Within r²SCANh, La3BiO2S4 in P4/nmm is found to have a V/N of 23.6 Å³ per atom.

Within r2SCAN, WIrBeB3 in Pmc21 is found to have a V/N of 9.7 Å³ per atom.

the strontium yttrium uranium oxide Sr2YUO6 in P2_1/c was studied in r²SCAN+U, where its V/N equals 15.4 Å³ per atom.

TiNi2B2 in I4/mmm was studied in r2SCAN, where its V/N equals 9.4 Å³ per atom.

Within r²SCAN+rVV10, CdVO3Cl in C2/m is found to have a V/N of 13.9 Å³ per atom.

the rubidium chromium antimonide RbCrSb in P4/nmm was studied in r²SCAN+rVV10, where its V/N equals 31.6 Å³ per atom.

Within r2SCAN, Zr2BiTe in P-6m2 is found to have a V/N of 25.3 Å³ per atom.

intermetallic GdPdTl in P-62m was studied in r2SCAN, where its V/N equals 22.6 Å³ per atom. Experimentally, it has a volume of 22.09 Å³/atom (diffraction).

Within r²SCAN+U, Y2MnFeO6 in P21/c is found to have a V/N of 11.3 Å³ per atom.

intermetallic CoPdZn2 in Fm-3m was studied in PBEsol, where its V/N equals 12.5 Å³ per atom.

Within PBE, NaBH4 in F-43m is found to have a V/N of 10.6 Å³ per atom.

Within r2SCAN, the barium lanthanum nickel oxide Ba2LaNiO5 in Ima2 is found to have a V/N of 16.1 Å³ per atom.

the lithium gallium fluoride LiGaF4 in C222_1 was studied in PBE, where its V/N equals 22.3 Å³ per atom.

intermetallic GdYSc4Al4 in P-4n2 was studied in r2SCAN, where its V/N equals 22.7 Å³ per atom.

KNaSe in Pnma was studied in r²SCAN+rVV10, where its V/N equals 27.4 Å³ per atom. Experimentally, it has a volume of 28.00 Å³/atom (diffraction).

Within r2SCAN, tetragonal Rb2KScF6 is found to have a V/N of 18.1 Å³ per atom. Experiment gives it a volume of 18.27 Å³/atom (240 K, diffraction).

Within r²SCAN+U, the cesium iron fluoride CsFeF6 in R-3 is found to have a V/N of 16.6 Å³ per atom.

Within r2SCAN, Ti(HF2)F2 in C2/m is found to have a V/N of 13.3 Å³ per atom.

the vanadium molybdenum carbide VMoC2 in R-3m was studied in r2SCAN, where its V/N equals 9.6 Å³ per atom.

Within r²SCAN+U, LiCo3Ge2O8 in C2/m is found to have a V/N of 10.0 Å³ per atom.

the sodium vanadium chloride Na3VCl6 in P2_1/c was studied in PBE, where its V/N equals 23.5 Å³ per atom.

LiPbBr3 in Cmcm was studied in r²SCAN+rVV10, where its V/N equals 26.0 Å³ per atom.

Li4SbS2I3 in P2_1 was studied in r²SCAN+D4, where its V/N equals 25.4 Å³ per atom.

Within PBE, the lutetium oxide Lu2O3 in Fddd is found to have a V/N of 15.4 Å³ per atom. In experiments on Lu2O3 (I213), the volume is 13.94 Å³/atom (diffraction).

Within r2SCAN, α-BaZn2As2 in Pnma is found to have a V/N of 23.2 Å³ per atom. In the lab, it shows a volume of 23.19 Å³/atom (diffraction).

the cobalt manganese chromium oxide Co2Mn3CrO8 in R-3m was studied in r2SCAN, where its V/N equals 10.4 Å³ per atom.

SrCaRu4As4 in C2/m was studied in r2SCAN, where its V/N equals 18.9 Å³ per atom.

Within r²SCAN+rVV10, Li3GdCl6 in C2 is found to have a V/N of 21.8 Å³ per atom.

Within r2SCAN, Dy2OS2 in P2_1/c is found to have a V/N of 19.2 Å³ per atom. As measured, Dy2OS2 (P21/c) has a volume of 19.29 Å³/atom (diffraction).

the strontium lanthanum chloride Sr2LaCl7 in P2_1/m was studied in r²SCAN+rVV10, where its V/N equals 31.5 Å³ per atom.

the radium gallium protactinium oxide Ra2GaPaO6 in Fm-3m was studied in r2SCAN, where its V/N equals 15.2 Å³ per atom.

Within r²SCAN+U, KMnCl3 in R-3c is found to have a V/N of 25.2 Å³ per atom.